First-principles data

When tetragonal barium titanate (+1.6% isotropic strain within the (100) plane) is calculated with rigid-ion Morse (force field) (remark: doubtful), the average volume per atom is 13.0 Å³ per atom. When unstrained BaTiO3 (P4mm) is measured, the volume is 12.86 Å³/atom (diffraction).

When orthorhombic CrPO₂S₂ (space group Cmmm, No. 65) is calculated with GGA-PBE, the average volume per atom is 12.9 Å³ per atom.

When orthorhombic W₃Mo₃PtAg (space group Pmmm, No. 47) is calculated with r²SCAN, the average volume per atom is 15.6 Å³ per atom.

We ran PET-OMat-S (machine-learned potential) on AlCu (space group P4/mmm) (-1.5% uniaxial strain along [110]) and found that its average volume per atom is 13.3 Å³ per atom. In experiments on unstrained AlCu (C2/m), the volume is 14.03 Å³/atom (diffraction).

We ran r²SCAN on cubic TiIn (space group Pm3̄m, No. 221) and found that its average volume per atom is 19.3 Å³ per atom.

We ran PBE+U on Sr4Cr6TeO16 (space group C2) and found that its average volume per atom is 17.6 Å³ per atom.

When rhombohedral indium monoselenide (uniaxial strain ∥ [112̄0]: -2%) is calculated with PBE+D3, the average volume per atom is 29.9 Å³ per atom.

When tetragonal CoNiAl₂ (space group P4/mmm, No. 123) (-3.6% isotropic strain within the (110) plane) is calculated with SevenNet-0 (machine-learned potential), the average volume per atom is 11.7 Å³ per atom.

We ran GGA-PBEsol on tetragonal CoAl₃ (space group P4/mmm, No. 123) and found that its average volume per atom is 13.9 Å³ per atom.

We ran GGA-PBEsol on orthorhombic Ta₂W₃Ge₂Si₈ (space group Fmm2, No. 42) and found that its average volume per atom is 14.1 Å³ per atom.

When InS (space group P63mc) is calculated with LDA, the average volume per atom is 26.6 Å³ per atom. Experimentally, InS (Pnnm) has a volume of 23.29 Å³/atom (diffraction).

We ran GGA-PBE on rhombohedral Ga₅P₂As₂Sb (space group R3m, No. 160) (-1.5% isotropic strain within the (0001) plane) and found that its average volume per atom is 23.2 Å³ per atom.